DFT results

Compound & Space group & System & experimental value & Theory & Result \\
\hline
gadolinium tungstate (Gd$_2$W$_3$O$_{12}$) & P2$_1$3 & - & - & harmonic phonons (r2SCAN, with PBEsol+U's Born charges) & lowest optical phonon at Γ (negative if imaginary) by r2SCAN 31 cm⁻¹; highest phonon at Γ without the LO shift by r2SCAN 1010 cm⁻¹; lowest phonon among the waves that double the cell (negative if imaginary) by r2SCAN 28 cm⁻¹; most imaginary phonon (negative, or 0 if there is none) by r2SCAN 0 cm⁻¹; top of the phonon spectrum by r2SCAN 1010 cm⁻¹; mean phonon frequency by r2SCAN 357 cm⁻¹ \\
SnPt$_2$Zn$_2$O$_8$ & Pnnm & - & - & r2SCAN, harmonic & lowest optical phonon at Γ (negative if imaginary) by r2SCAN 21 cm⁻¹; highest phonon at Γ without the LO shift by r2SCAN 742 cm⁻¹; lowest phonon among the waves that double the cell (negative if imaginary) by r2SCAN 14 cm⁻¹; most imaginary phonon (negative, or 0 if there is none) by r2SCAN 0 cm⁻¹; top of the phonon spectrum by r2SCAN 744 cm⁻¹; mean phonon frequency by r2SCAN 378 cm⁻¹ \\
ZnCuS$_2$ & R3m & - & - & r2SCAN, harmonic & lowest optical phonon at Γ (negative if imaginary) by r2SCAN 73 cm⁻¹; highest phonon at Γ without the LO shift by r2SCAN 324 cm⁻¹; lowest phonon among the waves that double the cell (negative if imaginary) by r2SCAN 52 cm⁻¹; most imaginary phonon (negative, or 0 if there is none) by r2SCAN 0 cm⁻¹; top of the phonon spectrum by r2SCAN 346 cm⁻¹; mean phonon frequency by r2SCAN 209 cm⁻¹ \\
AgCsSe & Cmcm & element: Ag & - & r2SCAN+rVV10, harmonic & lowest optical phonon at Γ (negative if imaginary) by r2SCAN 25 cm⁻¹; highest phonon at Γ without the LO shift by r2SCAN 247 cm⁻¹; lowest phonon among the waves that double the cell (negative if imaginary) by r2SCAN 7 cm⁻¹; most imaginary phonon (negative, or 0 if there is none) by r2SCAN 0 cm⁻¹; top of the phonon spectrum by r2SCAN 255 cm⁻¹; mean phonon frequency by r2SCAN 92 cm⁻¹ \\
Ru$_2$Ta$_3$ & Cmmm & - & - & r2SCAN, harmonic & lowest optical phonon at Γ (negative if imaginary) by r2SCAN 71 cm⁻¹; highest phonon at Γ without the LO shift by r2SCAN 219 cm⁻¹; lowest phonon among the waves that double the cell (negative if imaginary) by r2SCAN -46 cm⁻¹; most imaginary phonon (negative, or 0 if there is none) by r2SCAN -62 cm⁻¹; top of the phonon spectrum by r2SCAN 225 cm⁻¹ \\
Rb2UWSb2O12 & C2/m & element: Rb & - & r2SCAN, harmonic & lowest optical phonon at Γ (negative if imaginary) by r2SCAN 18 cm⁻¹; highest phonon at Γ without the LO shift by r2SCAN 923 cm⁻¹; lowest phonon among the waves that double the cell (negative if imaginary) by r2SCAN 16 cm⁻¹; most imaginary phonon (negative, or 0 if there is none) by r2SCAN 0 cm⁻¹; top of the phonon spectrum by r2SCAN 932 cm⁻¹; mean phonon frequency by r2SCAN 335 cm⁻¹ \\
BeGeN$_2$ & Pna2$_1$ & - & - & r2SCAN, harmonic & lowest optical phonon at Γ (negative if imaginary) by r2SCAN 183 cm⁻¹; highest phonon at Γ without the LO shift by r2SCAN 823 cm⁻¹; lowest phonon among the waves that double the cell (negative if imaginary) by r2SCAN 139 cm⁻¹; most imaginary phonon (negative, or 0 if there is none) by r2SCAN 0 cm⁻¹; top of the phonon spectrum by r2SCAN 933 cm⁻¹; mean phonon frequency by r2SCAN 545 cm⁻¹ \\
strontium digermanide (SrGe$_2$) & I4$_1$/amd & - & - & r2SCAN, harmonic & lowest optical phonon at Γ (negative if imaginary) by r2SCAN 38 cm⁻¹; highest phonon at Γ without the LO shift by r2SCAN 233 cm⁻¹; lowest phonon among the waves that double the cell (negative if imaginary) by r2SCAN 37 cm⁻¹; most imaginary phonon (negative, or 0 if there is none) by r2SCAN 0 cm⁻¹; top of the phonon spectrum by r2SCAN 237 cm⁻¹; mean phonon frequency by r2SCAN 119 cm⁻¹ \\
TaWN & P4/nmm & - & - & r2SCAN, harmonic & lowest optical phonon at Γ (negative if imaginary) by r2SCAN 113 cm⁻¹; highest phonon at Γ without the LO shift by r2SCAN 607 cm⁻¹; lowest phonon among the waves that double the cell (negative if imaginary) by r2SCAN 61 cm⁻¹; most imaginary phonon (negative, or 0 if there is none) by r2SCAN 0 cm⁻¹; top of the phonon spectrum by r2SCAN 610 cm⁻¹; mean phonon frequency by r2SCAN 288 cm⁻¹ \\
Al$_6$Si$_6$B$_7$N$_7$Se$_6$ & P3 & - & - & r2SCAN+rVV10, harmonic & lowest optical phonon at Γ (negative if imaginary) by r2SCAN 2 cm⁻¹; highest phonon at Γ without the LO shift by r2SCAN 1413 cm⁻¹; lowest phonon among the waves that double the cell (negative if imaginary) by r2SCAN -4 cm⁻¹; top of the phonon spectrum by r2SCAN 1534 cm⁻¹ \\
rock-salt niobium(IV) carbide & Fm-3m & - & zone-centre TO phonon 17 THz, or 567 cm⁻¹ (zone-centre optical mode, TO and LO not distinguished) & r2SCAN, harmonic & lowest optical phonon at Γ (negative if imaginary) by r2SCAN 512 cm⁻¹; highest phonon at Γ without the LO shift by r2SCAN 512 cm⁻¹; lowest phonon among the waves that double the cell (negative if imaginary) by r2SCAN 87 cm⁻¹; most imaginary phonon (negative, or 0 if there is none) by r2SCAN 0 cm⁻¹; top of the phonon spectrum by r2SCAN 649 cm⁻¹; mean phonon frequency by r2SCAN 376 cm⁻¹ \\
AuCdTb$_{11}$Ge$_{11}$O$_{42}$ & P-3m1 & element: Ge & - & r2SCAN, harmonic & lowest optical phonon at Γ (negative if imaginary) by r2SCAN 56 cm⁻¹; highest phonon at Γ without the LO shift by r2SCAN 778 cm⁻¹; lowest phonon among the waves that double the cell (negative if imaginary) by r2SCAN 35 cm⁻¹; most imaginary phonon (negative, or 0 if there is none) by r2SCAN 0 cm⁻¹; top of the phonon spectrum by r2SCAN 780 cm⁻¹; mean phonon frequency by r2SCAN 374 cm⁻¹ \\
SbAsO$_4$ & P2$_1$/m & - & - & r2SCAN+rVV10, harmonic & lowest optical phonon at Γ (negative if imaginary) by r2SCAN 39 cm⁻¹; highest phonon at Γ without the LO shift by r2SCAN 899 cm⁻¹; lowest phonon among the waves that double the cell (negative if imaginary) by r2SCAN -51 cm⁻¹; most imaginary phonon (negative, or 0 if there is none) by r2SCAN -51 cm⁻¹; top of the phonon spectrum by r2SCAN 944 cm⁻¹ \\
elemental silver (Ag) & Cmcm & - & - & r2SCAN, harmonic & lowest optical phonon at Γ (negative if imaginary) by r2SCAN 21 cm⁻¹; highest phonon at Γ without the LO shift by r2SCAN 183 cm⁻¹; lowest phonon among the waves that double the cell (negative if imaginary) by r2SCAN 13 cm⁻¹; most imaginary phonon (negative, or 0 if there is none) by r2SCAN 0 cm⁻¹; top of the phonon spectrum by r2SCAN 183 cm⁻¹; mean phonon frequency by r2SCAN 104 cm⁻¹ \\
Sc$_2$GeTe & R-3m & element: Ge & - & r2SCAN+rVV10, harmonic & lowest optical phonon at Γ (negative if imaginary) by r2SCAN 123 cm⁻¹; highest phonon at Γ without the LO shift by r2SCAN 259 cm⁻¹; lowest phonon among the waves that double the cell (negative if imaginary) by r2SCAN 78 cm⁻¹; most imaginary phonon (negative, or 0 if there is none) by r2SCAN 0 cm⁻¹; top of the phonon spectrum by r2SCAN 268 cm⁻¹; mean phonon frequency by r2SCAN 165 cm⁻¹ \\
Cs$_2$Se$_7$O$_{16}$ & P3 & element: O & - & r2SCAN, harmonic & lowest optical phonon at Γ (negative if imaginary) by r2SCAN 27 cm⁻¹; highest phonon at Γ without the LO shift by r2SCAN 980 cm⁻¹; lowest phonon among the waves that double the cell (negative if imaginary) by r2SCAN 11 cm⁻¹; top of the phonon spectrum by r2SCAN 981 cm⁻¹ \\
NbBa$_2$O$_4$ & P4/mmm & - & - & r2SCAN, harmonic & lowest optical phonon at Γ (negative if imaginary) by r2SCAN 47 cm⁻¹; highest phonon at Γ without the LO shift by r2SCAN 539 cm⁻¹; lowest phonon among the waves that double the cell (negative if imaginary) by r2SCAN 28 cm⁻¹; most imaginary phonon (negative, or 0 if there is none) by r2SCAN 0 cm⁻¹; top of the phonon spectrum by r2SCAN 677 cm⁻¹; mean phonon frequency by r2SCAN 267 cm⁻¹ \\
HfNb2Cu & C2/m & - & - & r2SCAN, harmonic & lowest optical phonon at Γ (negative if imaginary) by r2SCAN 37 cm⁻¹; highest phonon at Γ without the LO shift by r2SCAN 216 cm⁻¹; lowest phonon among the waves that double the cell (negative if imaginary) by r2SCAN 3 cm⁻¹; most imaginary phonon (negative, or 0 if there is none) by r2SCAN 0 cm⁻¹; top of the phonon spectrum by r2SCAN 216 cm⁻¹; mean phonon frequency by r2SCAN 137 cm⁻¹ \\
NiSO4 & Cmcm & - & - & harmonic phonons (r2SCAN, with PBEsol+U's Born charges) & lowest optical phonon at Γ (negative if imaginary) by r2SCAN 164 cm⁻¹; highest phonon at Γ without the LO shift by r2SCAN 1259 cm⁻¹; lowest phonon among the waves that double the cell (negative if imaginary) by r2SCAN 100 cm⁻¹; most imaginary phonon (negative, or 0 if there is none) by r2SCAN 0 cm⁻¹; top of the phonon spectrum by r2SCAN 1268 cm⁻¹; mean phonon frequency by r2SCAN 507 cm⁻¹ \\
Ni$_2$PaDyB$_8$ & I4/mmm & - & - & r2SCAN, harmonic & lowest optical phonon at Γ (negative if imaginary) by r2SCAN 111 cm⁻¹; highest phonon at Γ without the LO shift by r2SCAN 1122 cm⁻¹; lowest phonon among the waves that double the cell (negative if imaginary) by r2SCAN 94 cm⁻¹; most imaginary phonon (negative, or 0 if there is none) by r2SCAN 0 cm⁻¹; top of the phonon spectrum by r2SCAN 1122 cm⁻¹; mean phonon frequency by r2SCAN 470 cm⁻¹ \\
Al$_3$Pt$_7$O$_6$ & P-3m1 & - & - & r2SCAN, harmonic & lowest optical phonon at Γ (negative if imaginary) by r2SCAN 20 cm⁻¹; highest phonon at Γ without the LO shift by r2SCAN 808 cm⁻¹; lowest phonon among the waves that double the cell (negative if imaginary) by r2SCAN 11 cm⁻¹; most imaginary phonon (negative, or 0 if there is none) by r2SCAN 0 cm⁻¹; top of the phonon spectrum by r2SCAN 808 cm⁻¹; mean phonon frequency by r2SCAN 355 cm⁻¹ \\
B1 barium monoxide & - & - & highest zone-centre phonon 146 cm⁻¹ (infrared TO mode) & r2SCAN, harmonic & lowest optical phonon at Γ (negative if imaginary) by r2SCAN 103 cm⁻¹; highest phonon at Γ without the LO shift by r2SCAN 103 cm⁻¹; lowest phonon among the waves that double the cell (negative if imaginary) by r2SCAN 60 cm⁻¹; most imaginary phonon (negative, or 0 if there is none) by r2SCAN 0 cm⁻¹; top of the phonon spectrum by r2SCAN 404 cm⁻¹; mean phonon frequency by r2SCAN 159 cm⁻¹ \\
LiBe2AlGe4S8Cl8 & Cc & - & - & r2SCAN, harmonic & lowest optical phonon at Γ (negative if imaginary) by r2SCAN 30 cm⁻¹; highest phonon at Γ without the LO shift by r2SCAN 686 cm⁻¹; lowest phonon among the waves that double the cell (negative if imaginary) by r2SCAN 23 cm⁻¹; most imaginary phonon (negative, or 0 if there is none) by r2SCAN 0 cm⁻¹; top of the phonon spectrum by r2SCAN 698 cm⁻¹; mean phonon frequency by r2SCAN 245 cm⁻¹ \\
trizinc bis(orthophosphate) (Zn$_3$(PO$_4$)$_2$) & P-1 & - & - & r2SCAN, harmonic & lowest optical phonon at Γ (negative if imaginary) by r2SCAN 45 cm⁻¹; highest phonon at Γ without the LO shift by r2SCAN 1079 cm⁻¹; lowest phonon among the waves that double the cell (negative if imaginary) by r2SCAN -23 cm⁻¹; most imaginary phonon (negative, or 0 if there is none) by r2SCAN -23 cm⁻¹; top of the phonon spectrum by r2SCAN 1165 cm⁻¹ \\